| Crystal | Space group | measured | Functional | Remark | Energy of formation [eV per atom] |
|---|---|---|---|---|---|
| orthorhombic HfPtSi | No. 62 | - | LAK | doubtful: it includes the strain energy of another functional's geometry | -1.1 |
| monoclinic Li<sub>2</sub>Ag<sub>5</sub> | No. 12 | - | PET-OMAD-S (machine-learned potential) | - | -0.1 |
| rhombohedral ScInO<sub>3</sub> | No. 161 | - | DFT-PBEsol | - | -2.6 |
| Zn6S4TeSe | R3 | - | PBE+D2 | doubtful: it includes the strain energy of another functional's geometry | -0.7 |
| Cu3Au-type Cu<sub>3</sub>Pt | - | formation enthalpy -0.112 eV per atom | DFT-PBEsol | - | -0.1 |
| monoclinic YTaO<sub>4</sub> | No. 4 | YTaO4 (M' monoclinic, P2/c): formation enthalpy -2067 kJ/mol, or -3.571 eV/atom (powder, 298 K, oxide melt solution calorimetry with literature oxide enthalpies) | DFT-PBE | doubtful: it includes the strain energy of another functional's geometry | -3.2 |
| chalcopyrite MgGeP<sub>2</sub> | - | - | PBE+D3(BJ) | doubtful: it includes the strain energy of another functional's geometry | -0.3 |
| NaLiNb2Br12 | Pc | - | DFT-PBE | doubtful: it includes the strain energy of another functional's geometry | -1.1 |
| Y2Sc3AlN6 | Cm | - | PET-OMat-S (machine-learned potential) | - | -1.7 |
| cubic Li<sub>8</sub>Cd<sub>4</sub>SnPd<sub>3</sub> | No. 221 | - | MACE-MPA-0 (machine-learned potential) | - | -0.4 |
| orthorhombic W<sub>2</sub>Si<sub>3</sub>Ge | No. 38 | - | DFT-PBE | - | -0.2 |
| trigonal In<sub>3</sub>PSb<sub>2</sub> | No. 156 | - | SevenNet-l3i5 (machine-learned potential) | - | -0.1 |